KLiCa₂Mn₂V₄(PO₄)₆ [P1, triclinic] was studied in r2SCAN+U, where its largest atomic moment equals 4.30 μB, its magnetisation equals 0.00 T and its lead of parallel spins over the best other order equals -39 meV per magnetic atom.
AlV₂O₄ [Fd3̄m, cubic] was studied in r2SCAN meta-GGA (remark: the magnetic order is undecided), where its largest atomic moment equals 1.77 μB, its magnetisation equals 0.00 T and its size of the spin polarisation at Fermi level equals 0.00 %.
Mn13Ge2I24 [P-31c] was studied in r2SCAN+U+rVV10 (remark: the magnetic order is undecided), where its largest atomic moment equals 4.62 μB, its magnetisation equals 0.00 T and its lead of parallel spins over the best other order equals -34 meV per magnetic atom.
Within SCAN, Bi₂Rh₂O₇ pyrochlore (remark: the magnetic order is undecided) is found to have a largest atomic moment of 0.08 μB, a magnetisation of 0.04 T, a size of the spin polarisation at Fermi level of 12 % and a lead of parallel spins over the best other order of 2 meV per magnetic atom.
NiCo4Te10 [Pnnm] was studied in r2SCAN meta-GGA, where its largest atomic moment equals 1.33 μB, its magnetisation equals 0.21 T, its size of the spin polarisation at Fermi level equals 90 % and its lead of parallel spins over the best other order equals 12 meV per magnetic atom.
LiNdCo₂₆Ni₁₄InAl₃B₁₂ [R3m, rhombohedral] was studied in r2SCAN meta-GGA (remark: 4f moments left out), where its largest atomic moment equals 1.60 μB, its magnetisation equals 0.78 T, its size of the spin polarisation at Fermi level equals 37 % and its lead of parallel spins over the best other order equals 11 meV per magnetic atom.
V₆Cu₇Al [C2/m, monoclinic] was studied in r2SCAN meta-GGA, where its largest atomic moment equals 1.41 μB, its magnetisation equals 0.00 T, its size of the spin polarisation at Fermi level equals 0.00 % and its lead of parallel spins over the best other order equals -54 meV per magnetic atom.
Within r2SCAN+rVV10, KTl6MoP8O16F16 [C2/m] (remark: the magnetic order is undecided) is found to have a largest atomic moment of 3.25 μB, a magnetisation of 0.08 T and a lead of parallel spins over the best other order of 0.0 meV per magnetic atom.
Within HSE06 hybrid DFT, orthorhombic CaVO₃ [Pnma, orthorhombic] is found to have a largest atomic moment of 0.78 μB, a magnetisation of 0.22 T and a lead of parallel spins over the best other order of 5 meV per magnetic atom.
Ti₁₁IrO₂₄ [C2, monoclinic] was studied in r2SCAN+U, where its largest atomic moment equals 0.44 μB, its magnetisation equals 0.00 T and its lead of parallel spins over the best other order equals -10 meV per magnetic atom.
Within r2SCAN+U+rVV10, CuCrO4 [C2/c] is found to have a largest atomic moment of 0.70 μB, a magnetisation of 0.00 T and a lead of parallel spins over the best other order of -9 meV per magnetic atom.
Within r2SCAN+U, RaNi₄O₈ [R3̄m, rhombohedral] is found to have a largest atomic moment of 1.67 μB, a magnetisation of 0.00 T and a lead of parallel spins over the best other order of -2 meV per magnetic atom.
MnGe2O6 [P42/mnm] was studied in r2SCAN meta-GGA, where its largest atomic moment equals 2.48 μB, its magnetisation equals 0.00 T and its lead of parallel spins over the best other order equals -1 meV per magnetic atom.
CoNi₂Os₂Pt₄ [I4/mmm, tetragonal] was studied in r2SCAN meta-GGA (remark: the magnetic order is undecided), where its largest atomic moment equals 2.21 μB, its magnetisation equals 0.47 T, its size of the spin polarisation at Fermi level equals 53 % and its lead of parallel spins over the best other order equals 2 meV per magnetic atom.
Li₂GdScNb₂₀O₃₂ [P1, triclinic] was studied in HSE06 hybrid DFT (remark: the magnetic order is undecided), where its largest atomic moment equals 6.88 μB and its magnetisation equals 0.11 T.
YbCo₂Si₂ [I4/mmm, tetragonal] was studied in r2SCAN meta-GGA (remark: the magnetic order is undecided), where its largest atomic moment equals 0.34 μB, its magnetisation equals 0.05 T, its size of the spin polarisation at Fermi level equals 52 % and its lead of parallel spins over the best other order equals 1 meV per magnetic atom. Measurements on it find a saturation moment per atom of 0.136 μB (in a saturating field, along c, 0.05 K, Faraday magnetometry).
Within r2SCAN meta-GGA, CsZr4In2Ga2 [Cmmm] is found to have a largest atomic moment of 0.34 μB, a magnetisation of 0.00 T, a size of the spin polarisation at Fermi level of 0.00 % and a lead of parallel spins over the best other order of -9.2 meV per magnetic atom.
Mn2SiO4 [Pnma] was studied in r2SCAN+U, where its largest atomic moment equals 4.26 μB, its magnetisation equals 0.00 T and its lead of parallel spins over the best other order equals -23 meV per magnetic atom. Experiment gives it an ordered moment of 5 μB (orthorhombic, for Mn, 4.2 K).
Lu5Cu4Zr10N20 [C2/m] was studied in r2SCAN meta-GGA (remark: the magnetic order is undecided), where its largest atomic moment equals 0.10 μB, its magnetisation equals 0.01 T and its size of the spin polarisation at Fermi level equals 47 %.
VO [Cmcm] was studied in r2SCAN+U, where its largest atomic moment equals 2.18 μB, its magnetisation equals 0.00 T and its lead of parallel spins over the best other order equals -391 meV per magnetic atom.
Cu₅Ta₄O₁₂ [C2/m, monoclinic] was studied in r2SCAN meta-GGA (remark: the magnetic order is undecided), where its largest atomic moment equals 0.11 μB, its magnetisation equals 0.04 T and its size of the spin polarisation at Fermi level equals 44 %.
LiMnVO₄ [Cmcm, orthorhombic] was studied in r2SCAN+U, where its largest atomic moment equals 4.19 μB, its magnetisation equals 0.00 T and its lead of parallel spins over the best other order equals -10 meV per magnetic atom.
Ca16Bi12Sc15NbS20 [R3m] was studied in r2SCAN+rVV10 (remark: the magnetic order is undecided), where its largest atomic moment equals 1.54 μB, its magnetisation equals 0.02 T and its size of the spin polarisation at Fermi level equals 14 %.
Co₇Ge₂ [P3̄m1, trigonal] was studied in r2SCAN meta-GGA, where its largest atomic moment equals 1.98 μB, its magnetisation equals 1.26 T, its size of the spin polarisation at Fermi level equals 53 % and its lead of parallel spins over the best other order equals 85 meV per magnetic atom.
Within r2SCAN meta-GGA, Mn₂Co₂Al [I4/mmm, tetragonal] is found to have a largest atomic moment of 3.42 μB, a magnetisation of 0.00 T, a size of the spin polarisation at Fermi level of 0.00 % and a lead of parallel spins over the best other order of -113 meV per magnetic atom.
Within r2SCAN meta-GGA, Nd7ThRu8O24 [Pmm2] (remark: 4f moments left out; the magnetic order is undecided) is found to have a largest atomic moment of 0.59 μB, a magnetisation of 0.07 T, a size of the spin polarisation at Fermi level of 81 % and a lead of parallel spins over the best other order of -11 meV per magnetic atom.
Within r2SCAN+rVV10, LiMoIn₂₆P₂₆ [R3m, rhombohedral] is found to have a largest atomic moment of 2.44 μB, a magnetisation of 0.00 T and a lead of parallel spins over the best other order of -86 meV per magnetic atom.
CuPdVO6 [P-421m] was studied in r2SCANh, where its largest atomic moment equals 1.03 μB, its magnetisation equals 0.00 T and its lead of parallel spins over the best other order equals -52 meV per magnetic atom.
Within HSE06 hybrid DFT, V₅O₆ [C2/c, monoclinic] is found to have a largest atomic moment of 2.08 μB, a magnetisation of 0.00 T and a lead of parallel spins over the best other order of -207 meV per magnetic atom.
Within r2SCAN meta-GGA, NiVO₃ [P1̄, triclinic] is found to have a largest atomic moment of 1.55 μB, a magnetisation of 0.00 T and a lead of parallel spins over the best other order of -53 meV per magnetic atom.
Within r2SCAN meta-GGA, Gd2Fe2I [P63/mmc] (remark: the magnetic order is undecided) is found to have a largest atomic moment of 7.36 μB, a magnetisation of 1.10 T, a size of the spin polarisation at Fermi level of 48 % and a lead of parallel spins over the best other order of -142 meV per magnetic atom.
LiNd₃CuTi(SO₄)₄(TeO₃)₄ [P1, triclinic] was studied in r2SCAN+U (remark: 4f moments left out; the magnetic order is undecided), where its largest atomic moment equals 0.71 μB, its magnetisation equals 0.02 T and its lead of parallel spins over the best other order equals 0.0 meV per magnetic atom.